Computed values

ordered GaAs₀.₅Sb₀.₅ [P3m1], at p = 4 GPa by GGA-PBEsol -> volume 24.1 A^3/atom
Zr₂Co₂NiPd [C2/m] by SevenNet-0 (machine-learned potential) -> volume 14.7 A^3/atom
NiSnO₃ [R3̄] by MACE-MPA-0 (machine-learned potential) -> volume 11.5 A^3/atom
HfTiSi [P-62m] by GGA-PBEsol -> volume 16.8 A^3/atom
RuRh₃ [Pmmm] by DFT-LDA -> volume 13.3 A^3/atom
CdRhNiIn [F4̄3m] by DFT-LDA -> volume 15.1 A^3/atom
Sr₂GeO₄ [Ama2], -2% biaxial strain parallel to (010) by r²SCAN -> volume 15.4 A^3/atom
Ag₅Cu₃ [P4/mmm] by GGA-PBEsol (remark: doubtful: two programs disagree under PBEsol) -> volume 14.7 A^3/atom
NbRuO₄ [Cmmm] by CHGNet 0.3.0 (machine-learned potential) -> volume 11.6 A^3/atom
GaBNAs [P-6m2], at 1 GPa by r²SCAN+D3(BJ) -> volume 15.5 A^3/atom
Pb4SSe2Te [P2/m] by DFT-LDA -> volume 28.3 A^3/atom
YBiV₂O₈ [I4̄m2] by DFT-LDA -> volume 13.3 A^3/atom
Mg3Co4Si4 [I-43m] by MS2 -> volume 14.5 A^3/atom
NaLuP₂O₆ [R3] by SevenNet-l3i5 (machine-learned potential) (remark: doubtful: it relaxed to a cell whose proportions differ from the given one's by over 8%) -> volume 16.2 A^3/atom
Ti₆Nb₄CoPd [I4/mmm], +0.5% biaxial strain parallel to (110) by GGA-PBEsol -> volume 15.9 A^3/atom
La2GeMoO8 [I-4] by r²SCAN+SOC -> volume 13.7 A^3/atom
Ta₄Nb₄NiPd₃ [I4mm], at p = 6 GPa by GGA-PBEsol -> volume 15.8 A^3/atom
B1 MgTe by SCAN+rVV10 -> volume 26.0 A^3/atom; vs measured: MgTe (P63mc): volume = 32.42 Å³/atom (diffraction)
Al₃Ge [Fm3̄m] by SCAN+rVV10 -> volume 16.8 A^3/atom
La₃LuAg₄O₄ [I4mm] by HSE -> volume 20.7 A^3/atom
Pb₃SnSe₃Te [R3m], -2% biaxial strain parallel to (0001) by GFN1-xTB (tight binding) -> volume 25.6 A^3/atom
LaTi₂CoPd [I4mm] by MACE-MPA-0 (machine-learned potential) -> volume 19.5 A^3/atom
Al₂Rh [Pmmm] by HSE -> volume 14.0 A^3/atom
W₃TiV₂C₆ [P3m1] by HSE -> volume 9.7 A^3/atom
MgRuGe₂O₆ [C2/m] by HSE03 -> volume 11.0 A^3/atom
chalcopyrite ZnSiAs2 [I-42d], at 0.5 GPa by PBEsol+D3 -> volume 20.8 A^3/atom
Ba₂SeS₂ [Cmc2₁] by r²SCAN+D4 -> volume 30.2 A^3/atom
Pd₃Ga₂ [I4/mmm] by GGA-PBEsol -> volume 14.3 A^3/atom
L12 Fe₃Ga by HSE -> volume 12.7 A^3/atom; vs measured: volume = 12.45 Å³/atom (diffraction)
ordered CdS₀.₅Se₀.₂₅Te₀.₂₅ [I4̄m2], at p = 1.5 GPa by r²SCAN -> volume 22.5 A^3/atom
MoNi [P2₁/m] by GGA-PBEsol -> volume 12.7 A^3/atom
Rh₂CuAl₃ [Cmmm] by HISS -> volume 13.1 A^3/atom